Simulation summary

r2SCAN+rVV10 run on In₃Pd₂ (P3̄m1, No. 164), hafnium on the palladium site, site fraction 1/12 (remark: doubtful) finished: substitution energy E_sub = 2.2 eV
r2SCAN run on LiK₂Sb (Cmcm, No. 63), zinc on the lithium site, site fraction 1/8 (remark: doubtful: the moment doesn't fit the electron count, so bands are partly filled on this k-mesh) finished: calculated largest gap near E_F = 1.140 eV, calculated occupied-unoccupied gap = 0.000 eV
WC run on SrCuRhSb2 (P4/nmm), (100) surface, 6.8 Å film finished: WF = 3.6 eV
DD-RSH-CAM run on GaInS₃ (P6₁, No. 169) finished: calculated largest gap near E_F = 3.666 eV, calculated occupied-unoccupied gap = 3.666 eV; vs experiment: band gap 2.73 eV (imaging spectroscopic ellipsometry)
MS0 run on GaHg₂CuTe₄ (I4̄2m, No. 121), nickel on the copper site, site fraction 1/4 (remark: doubtful: it includes the strain energy of another functional's geometry) finished: substitution energy E_sub = 0.3 eV
r2SCAN run on Hf₂S₃Te, neutral sulfur vacancy defect (site 1 of 3) in a sheet, supercell size: 36 atoms, reference: pure elements finished: ΔE_f = 4.2 eV
PBEsol run on LiSbF₆ (R3̄, No. 148), mercury on the lithium site, site fraction 1/4 finished: calculated largest gap near E_F = 3.244 eV, calculated occupied-unoccupied gap = 0.000 eV
r2SCAN run on Ni₄Pd₅(010) slab (Immm, No. 71), t_film = 8.0 Å finished: N(E) within ~0.2 eV of E_F = 0.709 states/eV per atom, DOS spin polarization near E_F = -63.79 %, max. atomic spin moment m_s = 1.177 Bohr magnetons
PET-OMat-S (machine-learned potential) run on Ca2Pd9Bi (P4/mmm), Zn substituting for Pd (site 1 of 4), 1 in 18 finished: substitution energy E_sub = -0.1 eV
HSE06 run on Zn₆Mg₆Ca(101̄1) slab (P6/mmm, No. 191), t_film = 12.6 Å (remark: doubtful: it includes the strain energy of another functional's geometry) finished: specific surface energy = 0.8 J m⁻²
r2SCAN run on Rh₃Y₂Ge (R3̄m, No. 166), gallium on the germanium site, site fraction 1/4 finished: substitution energy E_sub = 0.1 eV
PBEsol run on Ti₅C₄O (Immm, No. 71) finished: lowest zone-centre optic mode frequency (negative when imaginary) = 179.6 cm⁻¹
r2SCAN run on Zn₅Sr₂Ge₃ (Cmm2, No. 35), aluminum on the zinc site (next to 1 Ge and 4 Zn), site fraction 1/15 finished: a = 6.083 Å, cell length b = 6.092 Å, c-axis lattice parameter = 10.82 Å, average bond length at the dopant site (5 nearest neighbors) = 2.595 Å, volume change per atom = 0.533 %
r2SCAN run on Ni₃RuTi₄Si₄ (Pm, No. 6) finished: a = 6.188 Å, cell length b = 3.668 Å, c-axis lattice parameter = 7.056 Å
r2SCAN run on Ir₂Yb (Fd3̄m, No. 227) finished: N(E) within ~0.4 eV of E_F = 0.806 states/eV per atom
PET-OMAD-S (machine-learned potential) run on CuAsSe₂ (Pna2₁, No. 33) (remark: doubtful: it relaxed to a cell whose proportions differ from the given one's by over 8%) finished: bulk modulus = 41 GPa
HISS run on NiCo₂Fe(110) slab (P4mm, No. 99), t_film = 7.0 Å finished: net magnetization = 1.9 μB per atom
HSE06 run on Sc2S3 (Fddd), (010) surface, 10.3 Å film finished: calculated E_g = 2.2 eV; vs experiment: bulk Sc2S3 (Fddd): band gap 2.53 eV (powder, diffuse reflection spectroscopy)
r2SCAN run on AuPtLaSi₂(100) slab (P4/nmm, No. 129), t_film = 10.8 Å finished: N(E) within ~0.2 eV of E_F = 0.465 states/eV per atom
r2SCAN run on Pb₈Se₃Te₅ (P2/m, No. 10) finished: a = 9.044 Å, cell length b = 6.435 Å, c-axis lattice parameter = 10.09 Å
r2SCAN+rVV10 run on Cu₂NiCo₅ (Pmm2, No. 25) finished: N(E) within ~0.4 eV of E_F = 0.839 states/eV per atom, DOS spin polarization near E_F = -65.91 %, max. atomic spin moment m_s = 1.957 Bohr magnetons
HSE06 run on Ga₂MgSiN₄(100) slab (I4̄2m, No. 121), t_film = 6.8 Å finished: valence band maximum below the vacuum level = 6.5 eV
MS-B86bl run on Pd₈Cr (I4/mmm, No. 139) finished: net magnetization = 0.3 μB per atom
r2SCAN run on Zr₃HfN₄ (P6̄m2, No. 187), neutral hafnium-on-zirconium antisite defect (site 2 of 2), 32-atom host supercell finished: avg. 1NN radial relaxation around the defect (+ outward, − inward) = -0.021 Å, maximum atomic displacement in the host lattice = 0.021 Å